Volume: calculated and measured

AgCd3Hf3F20 (P63/m): calculated: r2SCAN 14.91 Å³/atom | lab: 14.67 Å³/atom (diffraction)
C12H22CoO6 (P-1): calculated: r2SCAN+rVV10 8.48 Å³/atom | lab: 9.69 Å³/atom (295 K, diffraction)
GdMgPt (P-62m): calculated: r2SCAN 21.59 Å³/atom; PBE 21.95 Å³/atom | lab: 21.44 Å³/atom (diffraction)
kermesite (Sb2OS2) (P-1): calculated: r2SCAN+rVV10 22.26 Å³/atom; r2SCAN+D3(BJ) 22.09 Å³/atom; r2SCAN+D4 22.38 Å³/atom; rev-vdW-DF2 21.84 Å³/atom; PBE 24.46 Å³/atom | lab: 22.01 Å³/atom (diffraction)
Cs3Sb2I9 (P-3m1): calculated: PBEsol 44.38 Å³/atom; r2SCAN-L 47.08 Å³/atom; PET-OMat-S (machine-learned potential) 49.63 Å³/atom; revPBE 56.26 Å³/atom; HSE06 48.22 Å³/atom; PBE 49.42 Å³/atom; r2SCAN 47.45 Å³/atom; B3LYP 53.8 Å³/atom | lab: 45.73 Å³/atom (diffraction); 46.04 Å³/atom (diffraction)
KMnCl3·2H2O (P-1): calculated: r2SCAN+U 15.98 Å³/atom | lab: 16.09 Å³/atom (diffraction)
Ni20Zn3B6 (Fm-3m): calculated: r2SCAN 9.67 Å³/atom; PBE 9.94 Å³/atom | lab: 10.14 Å³/atom (diffraction)
Ba2ReO5 (Pnma): calculated: r2SCAN 15.22 Å³/atom | lab: 15.08 Å³/atom (diffraction)
Bi2Fe2Ga2O9 (Pbam): calculated: PBE+U 13.95 Å³/atom; r2SCAN+U 13.44 Å³/atom | lab: 13.39 Å³/atom (diffraction)
Cs3Zr2P5S18 (Cc): calculated: r2SCAN+rVV10 28.09 Å³/atom | lab: 28.04 Å³/atom (diffraction)
Ba2FeWO6 (Fm-3m): calculated: PET-OMat-S (machine-learned potential) 14.21 Å³/atom; AM05 13.1 Å³/atom; r2SCAN 13.25 Å³/atom; MACE-MPA-0 (machine-learned potential) 14.44 Å³/atom; r2SCAN+U 13.6 Å³/atom; CHGNet 0.3.0 (machine-learned potential) 14.23 Å³/atom; PBEsol 13.09 Å³/atom; HSE06 13.49 Å³/atom | lab: 13.46 Å³/atom (diffraction)
C7H5AlCl2O2 (P-1): calculated: r2SCAN+D4 13.15 Å³/atom; r2SCAN+rVV10 12.9 Å³/atom; rVV10 12.96 Å³/atom; vdW-DF3-opt2 12.87 Å³/atom; HSE06+D3(BJ) 13.14 Å³/atom; LDA 12.11 Å³/atom; r2SCAN+D3(BJ) 13.05 Å³/atom | lab: 13.42 Å³/atom (100 K, diffraction)
C16H8N2 (P-1): calculated: HSE06+D3(BJ) 10.16 Å³/atom; PET-OMat-S+D3(BJ) (machine-learned potential) 10.03 Å³/atom; r2SCAN+rVV10 10 Å³/atom; HSE06+D3 10.53 Å³/atom; rVV10 10.12 Å³/atom; r2SCAN+D3(BJ) 10.1 Å³/atom; r2SCAN+D4 10.21 Å³/atom; PET-MAD-S 1.6+D3(BJ) (machine-learned potential) 10.39 Å³/atom | lab: 10.40 Å³/atom (293 K, diffraction); 10.38 Å³/atom (103 K, diffraction)
C12H6N2S3 (P-1): calculated: r2SCAN+rVV10 11.99 Å³/atom | lab: 12.46 Å³/atom (150 K, diffraction)
Rb6Ba4Cu12Se13 (Im-3): calculated: r2SCAN+rVV10 25.07 Å³/atom | lab: 25.77 Å³/atom (273 K, diffraction)
K2Zn(H2P2O7)2·2H2O (P-1): calculated: r2SCAN 11.49 Å³/atom | lab: 11.48 Å³/atom (292 K, diffraction)